DFT results

Within SevenNet-l3i5 (machine-learned potential), Rb2TaNbO6 [Pmm2] is found to have a lowest zone-centre optic mode frequency (negative when imaginary) of 69.24 cm^-1.

Within r2SCAN+rVV10, Ga2BN2Sb [P3m1] is found to have a formation energy per atom of -0.1 eV/atom.

Within optB88-vdW, ZrMoCSi [R3m] (remark: doubtful: it includes the strain energy of another functional's geometry) is found to have a formation energy per atom of -0.4 eV/atom.

Within PET-MAD-S 1.6 (machine-learned potential), HfZr4CN4 [R3m] is found to have a lowest zone-centre optic mode frequency (negative when imaginary) of 86.72 cm^-1.

Within HSE06@PBE, a sheet of CdI2 (-2% biaxial strain in its plane) is found to have a calculated Eg of 3.3 eV.

Co6WTa [P-6m2, no. 187] (-3% axial strain along [0001] at fixed cross-section) was studied in DFT-PBE, where its DOS within ~0.2 eV of EF equals 0.872 states/eV per atom.

Within HSE06@PBE, Pb2AsTaO6 [Amm2, no. 38] (uniaxially strained by -2% along [001]) is found to have a calculated smallest direct gap of 2.147 eV.

Within DFT-PBE, hexagonal MgCsCl3 (ε_biax = -0.5% in the (0001) plane) is found to have a cell volume per atom of 30 Å^3/atom.

TiSiC2 [P3m1, no. 156] was studied in DFT-PBEsol, where its average electron effective mass equals 0.87 m_0.

ferrite (Fe) was studied in DFT-PBE, where its net magnetic moment μ equals 2.2 Bohr magnetons per atom. Measurements on it find a saturation moment per atom of 2.22 μB (magnetization).

NaHSO4 [P2_1/c, no. 14] (sheared by +3.6% between the [100] and [010] axes) was studied in DFT-PBE (remark: doubtful), where its directional harmonic mean hole mass ⟨1/mh*⟩⁻¹ equals 8.384 m_0.

Within PET-OMat-S (machine-learned potential), CdPbTe2 [R-3m, no. 166] is found to have a cell volume per atom of 32 Å^3/atom.

Sn2ZnMg2 [P2/c, no. 13] was studied in DFT-PBEsol (remark: doubtful), where its DOS within ~0.2 eV of EF equals 0.372 states/eV per atom.

NaLaMn2O6 [P4/mmm] (+1.6% uniaxial strain along [110], other dimensions held) was studied in DFT-PBEsol (remark: not the ground state), where its mean nearest-neighbour (NN) spacing equals 2.026 angstrom, its minimum distance from La to its nearest neighbors equals 2.589 angstrom and its maximum distance from La to its first-shell neighbors equals 2.691 angstrom.

Within DFT-PBEsol, Sn2CuAu [P-3m1, no. 164] (ε_biax = -1.5% in the (0001) plane) is found to have a cell volume per atom of 20 Å^3/atom.

Within vdW-DF-cx, BaCaTi2O6 [Fm-3m] (-0.75% biaxial strain in the (111) plane) (remark: doubtful: the result may have an error that comes from the set-up or the analysis) is found to have a directional harmonic mean hole mass ⟨1/mh*⟩⁻¹ of 1.175 m_0.

Within DFT-PBE, ZrTi3Si4 [Pm] is found to have a unit-cell parameter a of 5.100 angstrom, a cell length b of 3.689 angstrom, a lattice parameter c of 6.673 angstrom, a ρ of 4.592 g/cm3, a mean nearest-neighbour (NN) spacing of 2.520 angstrom and a β (conventional cell) of 90.59 degrees.

MoWO6 [P4cc, no. 103] (ε_biax = -2.25% in the (001) plane) was studied in DFT-r2SCAN, where its directional harmonic mean hole mass ⟨1/mh*⟩⁻¹ equals 1.044 m_0, its strain energy per atom equals 9.327 meV atom⁻¹ and its average in-plane stress (σxx + σyy)/2 (tensile > 0) equals -4.902 GPa.

KCoF3 [P4/mmm] (at 1.5 GPa) was studied in DFT-PBEsol, where its cell volume per atom equals 13 Å^3/atom. When KCoF3 (Pm-3m) at ambient pressure is measured, the volume is 13.49 Å³/atom (diffraction).

Within r2SCAN+D3(BJ), MgI2 [P4_2/nmc, no. 137] is found to have a bulk modulus B of 12 GPa.

CdK4P2 [R-3m, no. 166] was studied in DFT-PBEsol, where its cell volume per atom equals 35 Å^3/atom.

pyrolusite (MnO2) was studied in DFT-PBEsol, where its DOS within ~0.2 eV of EF equals 0.245 states/eV per atom and its highest spin magnetic moment among all atomic sites equals 2.421 Bohr magnetons. Measurements on MnO2 (P42/mnm) find an ordered moment of 2.34 μB (rutile, for Mn, neutron scattering).

Within PW91, wurtzite AlN [P63mc] is found to have a directional harmonic mean hole mass ⟨1/mh*⟩⁻¹ of 0.687 m_0.

rock-salt LiBr [Fm-3m] was studied in MACE-MPA-0 (machine-learned potential), where its aggregate compressional wave velocity VP equals 3.725 km/s, its S-wave velocity of the polycrystalline material equals 2.164 km/s and its Debye temperature (elastic) equals 258.6 K. Measurements on it find a longitudinal speed of sound of 3.613 km/s (rock salt, 300 K, Hill average of single-crystal elastic constants, ultrasonic pulse), a transverse speed of sound of 2.072 km/s (isotropic speed) and a Debye temperature of 340 K (from measurements near half the Debye temperature).

rhombohedral NbKO3 was studied in DFT-PBE, where its cell volume per atom equals 13 Å^3/atom. Measurements on NbKO3 (P4mm) find a volume of 12.98 Å³/atom (diffraction).

Within DFT-PBE, NbAs [I41md] is found to have a C44 of 72.71 GPa, a Poisson's ratio from the Hill-averaged bulk and shear moduli of 0.283, an aggregate compressional wave velocity VP of 5.879 km/s, a S-wave velocity of the polycrystalline material of 3.235 km/s and a Debye temperature (elastic) of 411.8 K. When it is measured, the Debye temperature is 450 K (Weyl semimetal phase, single crystal, calorimetric, thermal relaxation calorimetry).

NaCsSe [F-43m, no. 216] was studied in HSE06@PBE, where its calculated Eg equals 2.3 eV.

Within DFT-PBE, ScN [P6_3mc, no. 186] (lattice parameters set to GaN values) is found to have a mean nearest-neighbour (NN) spacing of 1.962 angstrom and a ⟨d⟩ from the Sc site to its 4 NNs of 1.970 angstrom.

Within DFT-r2SCAN, erniggliite (Tl2As2SnS6) (ε_biax = -2.4% in the (0001) plane) is found to have a calculated Eg of 1.5 eV. Measurements on unstrained Tl2As2SnS6 (P-3) find a band gap of 1.68 eV (powder, diffuse reflectance).

Within PET-OMat-S (machine-learned potential), InGa4AlSb6 [Cm] is found to have a Debye temperature (elastic) of 234.8 K.

Zn2MgS3 [P3m1, no. 156] (ε_biax = +1% in the (0001) plane) was studied in mBJ, where its calculated Eg equals 4.0 eV.

AgCu2Ti3 [Pmmn, no. 59] was studied in PW91, where its formation energy per atom equals -0.1 eV/atom.